Calculated properties

With DFT (PBEsol), we obtain for a neutral vacancy on the germanium sublattice in Mg₂GeHfO₆ in R3, rhombohedral (40 atoms/cell) a net spin moment of the cell of 4 μB and a largest spin moment on one atom of 0.487 μB. With DFT (PBE), we obtain for a neutral vacancy on the niobium sublattice in B-Nb₂O₅ (28 atoms/cell) a net spin moment of the cell of 4.999 μB. With revPBE, we obtain for a neutral Hf vacancy in a sheet of HfS2 (36-atom cell, S-rich) (remark: doubtful: it includes the strain energy of another functional's geometry) a formation energy of 2.59 eV. With DFT (PBEsol), we obtain for a thin film exposing the (0001) face of CuAg₂ (≈13-Å-thick layer, film plane {111} in the underlying cubic frame, outermost Ag exchanged for Cd) (remark: doubtful: the k-mesh, or the interpolation on it, may be too coarse) a work function of 4.28 eV. Calculations on a (110)-oriented surface of face-centered cubic Li (t_film = 7.6 Å) with DFT (PBEsol) yield a surface energy of 0.55 J/m². With DFT (PBE), we obtain for a (112̄0)-oriented surface of ordered In₀.₄Ga₀.₄Al₀.₂Sb in R3m, rhombohedral (t_film = 9.0 Å) a calculated band gap of 0.72 eV. With DFT (LDA), we obtain for the (100) surface of Na3BiO4 in I-42m (10.5 Å film) (remark: doubtful: it includes the strain energy of another functional's geometry) a surface energy of 0.86 J/m². Calculations on the (110) surface of MnCoPdNi in Pmm2 (4.3 Å film) with AM05 yield a density of states within about 0.2 eV of the Fermi level of 1.126 states/eV per atom, a spin polarisation near the Fermi level of -62.24 % and a largest spin moment on one atom of 3.696 μB. Calculations on a (112̄0)-oriented surface of ordered Ga₀.₇₅Al₀.₂₅P₀.₇₅As₀.₂₅ in R3m, rhombohedral (t_film = 9.7 Å) with PET-OMAD-S (machine-learned potential) yield a surface energy of 0.83 J/m². Calculations on a (112̄0)-oriented surface of SnGe₂Se₂Te in P3m1, trigonal (t_film = 8.3 Å) with DFT (PBE) yield a mean distance to the nearest neighbour of 2.677 Å, a distance between the film's outermost nuclei of 6.528 Å and a shortest distance between two atoms of 2.555 Å. With DFT (LDA), we obtain for a thin film exposing the (110) face of PbAgLi₂ (thickness of about 9 Å, with substitution of the outermost Pb by Sb) a density of states within about 0.2 eV of the Fermi level of 0.271 states/eV per atom. Calculations on Ga4PN3 in P-43m with DFT (PBEsol) (remark: doubtful: it includes the strain energy of another functional's geometry) yield an energy of mixing from GaN and GaP in the F-43m structure of 201.5 meV/atom. With DFT (PBE), we obtain for arsenic at the tellurium position (next to 4 Cd) in ordered Cd₀.₆Hg₀.₄Te in I4̄m2, tetragonal (x_As = 20%) a lattice constant a of 4.586 Å, a lattice constant c of 33.12 Å, a mean distance from the doped site to its 4 nearest neighbours of 2.676 Å and a change in volume per atom of -4.636 %. With HSEsol, we obtain for a (112̄0)-oriented surface of ordered AlP₀.₅As₀.₅ in R3m, rhombohedral (t_film = 7.9 Å) a calculated band gap of 1.92 eV. With HSE06@PBE, we obtain for a (110)-oriented surface of orthorhombic tridymite (SiO₂) in C222₁, orthorhombic (t_film = 13.2 Å) an electron affinity of 4.36 eV. Measurements on SiO2 (phase not stated) find an electron affinity of 0.9 eV. With PBE0@PBE, we obtain for ordered W₀.₂₅Mo₀.₇₅S₂ in Pmm2, orthorhombic a calculated widest gap near the Fermi level of 1.966 eV and a calculated gap between filled and empty levels of 1.966 eV. Calculations on PbBr2 in Cmce with rev-vdW-DF2 (remark: doubtful: a label or description may not fit the structure that was computed) yield a volume of 36.5 Å³ per atom. Experiment gives PbBr2 (Pnma) a volume of 30.32 Å³/atom (diffraction). With SevenNet-l3i5 (machine-learned potential), we obtain for oxygen at the nitrogen position in TaN in P3̄m1, trigonal (1-in-18 doping, with -1.5% equibiaxial strain parallel to (0001)) a substitution energy of -0.74 eV. With DFT (PBEsol), we obtain for a (112̄0)-oriented surface of rhombohedral GeSe in R3m, rhombohedral (t_film = 15.7 Å) an ionization energy of 4.76 eV. As measured, GeSe (orthorhombic layered, Pnma) has an ionisation energy of 5.48 eV (XPS). With MACE-MPA-0 (machine-learned potential), we obtain for PtScMgSi in P6₃mc, hexagonal a lowest optical phonon at the zone centre (negative if imaginary) of 77.50 cm⁻¹. Calculations on ordered W₀.₅Mo₀.₅N in P6₃/mmc, hexagonal with PET-OMat-S (machine-learned potential) yield a volume of 10.2 Å³ per atom. Calculations on neutral antisite tin on the germanium sublattice (next to 4 Si) in SnSi₂CGe₂ in P3m1, trigonal (relative to the pure elements, supercell of 24 atoms) with optB86b-vdW (remark: doubtful: it includes the strain energy of another functional's geometry) yield a formation energy of 1.04 eV. With DFT (PBEsol), we obtain for a (112̄0)-oriented surface of hcp Y in P6₃/mmc, hexagonal (t_film = 10.8 Å) a mean distance to the nearest neighbour of 3.418 Å, a distance between the film's outermost nuclei of 8.827 Å and a shortest distance between two atoms of 3.416 Å. With PW91, we obtain for a (101̄0)-oriented surface of NiFe₂ in P3̄m1, trigonal (t_film = 13.5 Å) a magnetic moment of 1.91 μB per atom. Calculations on a (110)-oriented surface of InSb (t_film = 6.9 Å) with DFT (PBEsol) yield an electron affinity of 4.50 eV. Experimentally, it has an electron affinity of 4.59 eV (single crystal, (110) face, photoelectric threshold minus gap). With DFT (PBEsol), we obtain for a (0001)-oriented surface of K₃P in P6₃/mmc, hexagonal (t_film = 14.6 Å) an ionization energy of 2.05 eV. With DFT (PBE), we obtain for fluorine at the carbon position (4-fold site) in a sheet of Pb₃SiC₂ (1 out of 8) (remark: doubtful) a density of states within about 0.4 eV of the Fermi level of 0.318 states/eV per atom. Calculations on the (001) surface of Co in Fm-3m (19.0 Å film) with RPBE yield a density of states within about 0.2 eV of the Fermi level of 1.124 states/eV per atom, a spin polarisation near the Fermi level of -75.02 % and a largest spin moment on one atom of 1.844 μB. Calculations on a (0001)-oriented surface of hexagonal BiNa₃ in P6₃/mmc, hexagonal (t_film = 9.6 Å) with HSEsol yield an ionization energy of 3.15 eV. Calculations on NiAl₂ in P3̄m1, trigonal with MACE-MPA-0 (machine-learned potential) yield a volume of 13.8 Å³ per atom. With WC, we obtain for a (100)-oriented surface of Zr₅CN₄ in C2/m, monoclinic (t_film = 9.3 Å) a work function of 3.15 eV. With DFT (PBEsol), we obtain for a (100)-oriented surface of La₄N₃H₃ in P2/m, monoclinic (t_film = 18.0 Å) an ionization energy of 3.81 eV.